Simulation summary

compound & space group & system & method & remark & result & measured \\
\hline
Cs3RbRhO4 & Cm & +3.6% shear strain between [010] and [100] & M08-HX & - & largest spin moment on one atom 1.929 μB & - \\
SnTi$_2$N & P6$_3$/mmc, #194 & +2% biaxial strain in the (0001) plane & PBEsol & - & density of states within about 0.2 eV of the Fermi level 0.687 states/eV per atom; energy relative to the unstrained cell 8.794 meV/atom; mean in-plane stress, positive in tension 5.342 GPa & - \\
Ni$_4$Pt$_3$Co$_2$Mn$_3$ & P2/m, #10 & - & PET-OMat-S (machine-learned potential) & - & volume 12.7 Å³ per atom & - \\
In$_2$CuAuSb$_4$ & P3m1, #156 & - & BEEF-vdW & doubtful & density of states within about 0.2 eV of the Fermi level 0.484 states/eV per atom & - \\
SnMnSr & P4/nmm, #129 & at 1 GPa & PBEsol & - & volume 25.7 Å³ per atom & SnMnSr (P4/nmm) at ambient pressure: volume = 27.89 Å³/atom (diffraction) \\
Pt$_7$Mn & Cmmm, #65 & +1.5% biaxial strain in the (001) plane, other dimensions held & mBEEF & - & density of states within about 0.2 eV of the Fermi level 1.052 states/eV per atom; spin polarisation near the Fermi level 11.36 %; largest spin moment on one atom 4.144 μB & - \\
RuCo3CuAl3 & P4mm & - & HSE06 & - & net magnetic moment 0.58 μB per atom & - \\
Cd2 K2 S1 Se1 Te1 & Cm, No. 8 & - & MACE-MPA-0 (machine-learned potential) & - & formation energy -0.85 eV per atom & - \\
Cs2PtF6 & P-3m1 & +1.5% shear strain between [1-100] and [11-20] & B3LYP & - & computed smallest direct gap 5.061 eV & - \\
MgFe$_2$MnN & P4/mmm, #123 & +1% biaxial strain in the (001) plane & LDA & - & net magnetic moment 0.61 μB per atom & - \\
BaAgF6 & C2/m & - & PET-MAD-S 1.6 (machine-learned potential) & without LO-TO splitting & highest zone-center phonon frequency 570 cm⁻¹ & - \\
NbWMo2 & Fm-3m & - & optB86b-vdW & - & formation energy -0.10 eV per atom & - \\
PuCl$_3$ & P6$_3$/mmc, #194 & - & r2SCAN & doubtful; without LO-TO splitting & highest zone-center phonon frequency 275 cm⁻¹ & - \\
Mo$_{13}$Ti$_3$ & Amm2, #38 & - & MACE-MPA-0 (machine-learned potential) & - & bulk modulus 268 GPa & - \\
Mg4S2I3Br & Cm & - & PET-OMat-S+D3(BJ) (machine-learned potential) & without LO-TO splitting & highest zone-center phonon frequency 334 cm⁻¹ & - \\
Al$_2$Ga$_2$NP$_3$ & Cm, #8 & +2% biaxial strain in the (100) plane & TPSS & doubtful & mean electron effective mass 0.34 electron masses & - \\